Mn₂Rh₃Sb (P-3m1), (10-10) surface plane, 11.3 Å film
functional: HSEsol
calculated energy band gap: 0.0 eV

Mg₃S₂Se (Immm), (100) surface plane, 7.4 Å film
functional: HSE12s
calculated energy band gap: 2.6 eV

Al₂O₃ (aluminum(III) oxide) (C2/c)
functional: HSEsol
calculated energy band gap: 6.4 eV
measured: Al2O3 (phase not stated): band gap = 8.8 eV (direct)

Rb2RuI6 (Fm-3m), (111) surface, 12.7 Å film
functional: WC
calculated energy band gap: 0.0 eV

Y₂GeSb (Cmcm), (001) surface plane, 6.1 Å film
functional: HSE06
calculated energy band gap: 0.0 eV

MgY₂Pd₃ (P4/mmm)
functional: LDA
calculated energy band gap: 0.0 eV

Ti₂PdGe₂ (P4/mbm)
functional: HSE06
calculated energy band gap: 0.0 eV

InAlSe2 (P-1), (010) surface, 15.1 Å film
functional: r2SCAN
calculated energy band gap: 1.2 eV

HfZr₂S₆ (R-3), two-dimensional structure, 2 layers
functional: N12-SX
calculated energy band gap: 2.1 eV

Hf₂InB₂ (Cmmm), (110) surface plane, 9.1 Å film
functional: HSE06
calculated energy band gap: 0.0 eV

Li₂CdSiS₄ (I-4), (100) surface plane, 14.0 Å film
functional: MS-PBEl
calculated energy band gap: 3.2 eV
measured: bulk Li2CdSiS4 (Pmn21): band gap = 3.76 eV

CdSnAsSb (Cm)
functional: HSE06
calculated energy band gap: 0.0 eV

Cu₂HgSiTeS₃ (Cm)
functional: M08-HX
calculated energy band gap: 3.8 eV

Mg2SSe (Pmn21)
functional: HSEsol
calculated energy band gap: 3.7 eV

GeS₂ (germanium disulphide) (Fdd2), (010) surface plane, 15.0 Å film
functional: HSE06
calculated energy band gap: 2.7 eV
measured: bulk GeS2 (phase not stated): band gap = 3.4 eV

Ge5S2Se2Te (R3m)
functional: HSE12+SOC
calculated energy band gap: 0.5 eV

Y₆Al₂C (Fm-3m), (111) surface plane, 22.1 Å film
functional: LDA
calculated energy band gap: 0.0 eV

GaAl2P3 (Cmc21), (010) surface, 10.0 Å film
functional: HSE06
calculated energy band gap: 2.5 eV

RuIr₃S₈ (R-3)
functional: HSE06
calculated energy band gap: 0.0 eV

RhSn₂ (I4/mcm)
functional: rev-vdW-DF2
calculated energy band gap: 0.0 eV
measured: band gap = 0 eV (C16, a metal, no gap)

Mg₃Pd₂In (P4/mmm), (110) surface plane, 8.7 Å film
functional: HISS
calculated energy band gap: 0.0 eV

TiTa₂W₈, (001) thin film, about 14 Å thick (on the ordered crystal's own axes), with Mo for the outermost W
functional: HSE06
calculated energy band gap: 0.0 eV

Y2Ag2Te3S (Cm)
functional: HSE06
calculated energy band gap: 1.2 eV

EuOBr (europium(III) oxybromide) (P4/nmm), (101) surface plane, 10.6 Å film
functional: HSE06
remark: doubtful
calculated energy band gap: 1.9 eV

CaNi₄Sb₂ (P4₂/mnm)
functional: LDA
calculated energy band gap: 0.0 eV

TeSe₂ (C2), two-dimensional structure, 5 layers
functional: rVV10
calculated energy band gap: 0.7 eV

CsAuClF₂ (C2/m), (010) surface plane, 9.8 Å film
functional: r2SCAN
remark: doubtful
calculated energy band gap: 1.4 eV

Ga₆As₅Sb (Cm)
functional: SOGGA
remark: doubtful: the gap is so narrow that the bands may be crossed or inverted
calculated energy band gap: 0.0 eV

NbGe, (001) thin film, about 10 Å thick, with Mn for the outermost Nb
functional: HSE12s
calculated energy band gap: 0.0 eV

Pt₂Pd₃Zn₂ (C2/m), (100) surface plane, 8.7 Å film
functional: HSE06
calculated energy band gap: 0.0 eV

Cr4Ga (I4/m), (101) surface, 7.9 Å film
functional: HSE06
calculated energy band gap: 0.0 eV

GaB₃N₃P (P3m1), (11-20) surface plane, 4.3 Å film
functional: HSE12s
calculated energy band gap: 1.3 eV